According to PBEsol, rock-salt RbBr [Fm-3m] has an average high-frequency dielectric constant of 2.607, a zero-frequency electronic refractive index (directional average) of 1.615 and a birefringence (ne − no) of 0.000. Measurements on RbBr (Fm-3m) find an electronic permittivity of 2.3 (NaCl type, infrared reflectivity oscillator fit) and a refractive index of 1.553 (single crystal, at 589 nm, 298 K). At the PBEsol level, rhombohedral KO3Cl [R3m, #160] (on the lattice of KO3Br) shows an average high-frequency dielectric constant of 2.288, a zero-frequency electronic refractive index (directional average) of 1.513 and a birefringence (ne − no) of -0.120. Experimentally, unstrained KO3Cl (P21/m) has a size of the birefringence of 0.115 (at 589 nm). Experimentally, unstrained KO3Cl (monoclinic, P21/m) has a refractive index of 1.409 (at 589 nm, lower of two listed indices). According to PBE+D3(BJ), W2SSe3 [Pmn21] (-2.25% biaxial strain in the (001) plane, other dimensions held) (remark: doubtful) has an average high-frequency dielectric constant of 12.98 and a zero-frequency electronic refractive index (directional average) of 3.603. At the PBEsol level, ScN [F-43m] (on the lattice of InN) shows an average high-frequency dielectric constant of 6.693, a zero-frequency electronic refractive index (directional average) of 2.587 and a birefringence (ne − no) of 0.000. In experiments on ScN (Fm-3m), the electronic permittivity is 8.3 (film, spectroscopic ellipsometry). In experiments on unstrained ScN (Fm-3m), the refractive index is 2.46.